First-principles data

## MoAg (R-3m, No. 166)
MACE-MPA-0 (machine-learned potential) results
mean atomic volume: 16 Å³ per atom

## Ta3Hf4TiSi8 (Pmm2)
GGA-PBE results
mean atomic volume: 17 Å³ per atom

## WGeSiO6 (P2, No. 3)
GGA-PBE results
mean atomic volume: 16 Å³ per atom

## rock salt aluminum antimonide
GGA-PBEsol results
mean atomic volume: 24 Å³ per atom
lab value: AlSb (F-43m): volume 28.86 Å³/atom (diffraction)

## B1 sodium bromide
WC results
mean atomic volume: 26 Å³ per atom
lab value: volume 26.65 Å³/atom (305 K, diffraction)

## SrTiO3 (strontium titanate) (P4/mbm, No. 127)
GGA-PBEsol results
mean atomic volume: 12 Å³ per atom
lab value: SrTiO3 (Pm-3m): volume 11.91 Å³/atom (diffraction)

## ZrTa2Mo3C6 (P2/m, No. 10)
GGA-PBEsol results
mean atomic volume: 11 Å³ per atom

## InAl5Sb6 (Cm)
GGA-PBE results
mean atomic volume: 31 Å³ per atom

## Ni4GeSi3 (R3, No. 146), (10-10) plane strained biaxially by -0.75%
PET-OMat-S (machine-learned potential) results
mean atomic volume: 12 Å³ per atom

## ScN (scandium nitride) (P6_3/mmc, No. 194)
vdW-DF-cx results
mean atomic volume: 13 Å³ per atom
lab value: ScN (Fm-3m): volume 11.46 Å³/atom (diffraction)

## baddeleyite-type TiO2 (P21/c), -1.6% biaxial strain in the (001) plane
GGA-PBE results
mean atomic volume: 10 Å³ per atom
lab value: unstrained TiO2 (P21/c): volume 8.68 Å³/atom (diffraction)

## spinel CdY2Se4 (Fd-3m, No. 227)
CHGNet 0.3.0 (machine-learned potential) results
mean atomic volume: 30 Å³ per atom

## Pb3HfTi2S9 (Cmmm, No. 65)
r²SCAN results
mean atomic volume: 23 Å³ per atom

## Ta4GeC3 (P-43m, No. 215)
PET-OMat-S (machine-learned potential) results
mean atomic volume: 16 Å³ per atom

## WS3 (tungsten trisulfide) (P-42_1m, No. 113)
optB88-vdW results
mean atomic volume: 31 Å³ per atom

## CoCuIn2 (P-6m2, No. 187)
PET-OMat-S (machine-learned potential) results
mean atomic volume: 17 Å³ per atom

## Ta2V3Si (P6_3/mmc, No. 194)
GGA-PBE results
mean atomic volume: 15 Å³ per atom

## Ga3NAs2 (P3m1)
MACE-MPA-0 (machine-learned potential) results
mean atomic volume: 20 Å³ per atom

## CaCu5-type YCu5, (0001) plane strained biaxially by -1.5%
GGA-PBEsol results
mean atomic volume: 14 Å³ per atom
lab value: unstrained YCu5 (P6/mmm): volume 14.81 Å³/atom (diffraction)

## YHfC4 (Pmmm, No. 47), (001) plane strained biaxially by -0.5%
GGA-PBEsol results
mean atomic volume: 10 Å³ per atom

## CuPt-ordered InGaSb2 (R3m, No. 160), at a pressure of 3 GPa
LDA results
mean atomic volume: 29 Å³ per atom

## Al2SeS (P-6m2)
PBE+D3(BJ) results
mean atomic volume: 23 Å³ per atom

## La2IrIn8 (P4/mmm, No. 123), (001) plane strained biaxially by +3.6%
SCAN results
mean atomic volume: 26 Å³ per atom
lab value: unstrained La2IrIn8 (P4/mmm): volume 24.79 Å³/atom (293 K, diffraction)

## WSnTe4 (P-6m2, No. 187)
LDA results
mean atomic volume: 26 Å³ per atom